Computed values

LaSbIn$_2$O$_6$ (P$\bar{3}$m1), at 1.5 GPa by PET-OMAD-S (machine-learned potential) → cell volume per atom 15.1 Å3/atom
wurtzite AlP (P6$_3$mc), uniaxial strain ε = -2% along [1$\bar{1}$00] by PET-OMAD-S (machine-learned potential) → lowest zone-centre optic mode frequency (negative when imaginary) 95.00 cm^-1
Sb$_2$SeTe$_2$ (R3m), uniaxial strain ε = -0.5% along [1$\bar{1}$00] by HSE06 → calculated smallest valence-to-conduction band gap at the same k-point 0.338 eV; vs measured: unstrained Sb2SeTe2 (alloy, R-3m): band gap = 0.24 eV (300 K, infrared transmission)
TiHfPb$_2$O$_6$ (Pmm2) by PBEsol → maximum first-shell bond length around lead 2.892 Å
4H-Si by PBEsol → cell volume per atom 20.1 Å3/atom; vs measured: Si (Fd-3m): volume = 20.02 Å³/atom (298 K, diffraction)
SnCSi$_6$ (P$\bar{4}$2m), (001) biaxial strain, ε = -1.5% by PBE → cell parameter a 5.297 Å, cell length c 5.322 Å, mass per unit volume 3.327 g cm⁻³, average nearest-neighbor distance ⟨d$_{NN}$⟩ 2.163 Å, distance from silicon to the closest atom in its first coordination shell 2.016 Å, maximum first-shell bond length around silicon 2.364 Å
Zr$_2$SrBaO$_6$ (P4/mmm), (001) biaxial strain, ε = +2% by HSE06@PBE → calculated VBM–CBM gap 4.95 eV
Ge$_2$Si (C2/m), (001) biaxial strain, ε = +0.5% by PBE → lowest zone-centre optic mode frequency (negative when imaginary) 86.46 cm^-1